Calculated properties

When MgSrBaTeO₆ [F-43m, no. 216] is calculated with DFT-PBEsol, the V/N is 13 A^3/atom.
When TaN (tantalum mononitride) [I4₁md, no. 109] is calculated with DFT-PBEsol, the density is 15.19 g/cm^3, the ⟨d_NN⟩ is 2.207 Å, the cell length a is 2.891 Å, the cell length c is 10.20 Å and the ⟨d⟩ from the N site to its 6 NNs is 2.220 Å. Experiment gives TaN (hexagonal) a density of 14.36 g/cm³ (X-ray density).
We ran DFT-PBEsol on Be (beryllium) [P6₃/mmc, no. 194] (P = 16 GPa) and found that its DOS near E_F (about ±0.2 eV) is 0.054 states/eV per atom, its isotropically averaged Drude plasma energy is 5.912 eV, its ħω_p,ab is 6.343 eV, its free-carrier plasma energy in the c direction is 4.939 eV, its directionally averaged resistivity–mean free path product is 18.21 10⁻¹⁶ Ω m² and its in-plane ρλ product is 16.14 10⁻¹⁶ Ω m².
When a two-dimensional structure of SnGeSeTe (uniaxial strain of -1.6% in the sheet plane, transverse to the shortest primitive vector) is calculated with PBE+D3(BJ) (remark: doubtful), the EA is 3.5 eV.
We ran DFT-PBE on ScN (scandium mononitride) [P6₃/mmc, no. 194] and found that its computed E_g (direct) is 1.162 eV. In the lab, ScN (rock-salt, Fm-3m) shows a smallest direct gap of 2.1 eV.
When Zn₅Co₂Rh₅C₃ [Pmma, no. 51] is calculated with DFT-PBE, the cell length a is 11.20 Å, the unit cell dimension b is 2.759 Å and the cell length c is 11.57 Å.
We ran PET-OMat-S (machine-learned potential) on Ge7C [P3m1] (remark: without LO-TO splitting) and found that its highest Γ-point phonon frequency is 574 cm⁻¹.
We ran optB88-vdW on CuAuO₄ [Amm2, no. 38] (P = 4 GPa) and found that its DOS near E_F (about ±0.2 eV) is 0.605 states/eV per atom.
We ran DFT (LDA) on paramelaconite (Cu₄O₃) (+1.2% isotropic strain within the (001) plane) and found that its cell length a is 5.799 Å, its cell length c is 9.582 Å, its density is 6.228 g/cm^3, its ⟨d_NN⟩ is 1.839 Å, its minimum distance from O to its nearest neighbors is 1.808 Å and its largest O–ligand distance in the first coordination shell is 1.957 Å. As measured, unstrained Cu4O3 (paramelaconite, I41/amd) has a = 5.837, c = 9.932 Å. As measured, unstrained Cu4O3 (paramelaconite, tetragonal, I41/amd) has a density of 6.04 g/cm³.
We ran DFT-PBE on GeSiO4 [C2221] (-1% uniaxial strain along [001]) and found that its average electron effective mass is 0.52 mₑ.
When Cu₂Cl₃ [R-3c, no. 167] is calculated with DFT-PBEsol, the DOS near E_F (about ±0.2 eV) is 0.758 states/eV per atom, the spin polarization around the Fermi energy is -55.61 % and the largest local magnetic moment (spin contribution) is 0.316 μB.
When beta-MnO2 [P42/mnm] (+1.2% biaxial strain in the (001) plane) is calculated with DFT-PBEsol, the density of states at the Fermi level is 0.238 states/eV per atom, the largest local magnetic moment (spin contribution) is 2.139 μB, the E_strain is 3.536 meV atom⁻¹ and the mean biaxial stress (tension positive) is 5.163 GPa. Experiment gives unstrained MnO2 (P42/mnm) an ordered moment of 2.34 μB (for Mn).
We ran MACE-MPA-0 (machine-learned potential) on NiCoFe [P3m1, no. 156] (uniaxial strain ∥ [0001]: -1%) and found that its V/N is 11 A^3/atom.
We ran SevenNet-l3i5 (machine-learned potential) on NiAuSn8 [C222] (-2.4% biaxial strain in the (100) plane) and found that its V/N is 24 A^3/atom.
We ran DFT (LDA) on rhombohedral double perovskite TaBiBa₂O₆ (+2% isotropic strain within the (0001) plane) and found that its V/N is 16 A^3/atom.
When CdZn3S4 [P3m1] (-0.75% biaxial strain in the (10-10) plane) is calculated with r²SCAN+D4, the E_strain is 0.915 meV atom⁻¹ and the mean biaxial stress (tension positive) is -0.954 GPa.
We ran DFT-r2SCAN on Al (aluminum) [R-3m, no. 166] and found that its V/N is 23 A^3/atom. In experiments on Al (Fm-3m), the volume is 16.41 Å³/atom (diffraction).
When orthorhombic NiTiSi [Pnma, no. 62] (P = 3 GPa) is calculated with DFT-PBE, the cell length a is 6.124 Å, the unit cell dimension b is 3.645 Å, the cell length c is 6.995 Å, the density is 5.728 g/cm^3, the ⟨d_NN⟩ is 2.389 Å and the minimum distance from Ti to its nearest neighbors is 2.572 Å. In experiments on NiTiSi (Pnma), a = 6.148, b = 3.67, c = 7.017 Å (diffraction, on the paper's own axes).
We ran optB88-vdW on Ge₂Sb₂Te₅ (GST-225) [Cm, no. 8] and found that its V/N is 33 A^3/atom.
When Ga₄ScYN₆ [Cm, no. 8] (+1.6% isotropic strain within the (100) plane) is calculated with DFT-PBEsol, the computed E_g (direct) is 2.711 eV.
We ran vdW-DF-cx on SrCa₂P₂O₈ [R-3m, no. 166] (uniaxial strain ∥ [0001]: +1.2%) and found that its average electron effective mass is 1.55 mₑ.
We ran DFT-PBEsol on SnGeTi₂O₈ [P3, no. 143] and found that its computed E_g (direct) is 3.670 eV.
We ran HSE06@PBE on SnHfO₄ [R-3m, no. 166] (P = 8 GPa) and found that its computed E_g (direct) is 4.640 eV.
When TaNbC2 [P-6m2] is calculated with optB88-vdW, the V/N is 12 A^3/atom.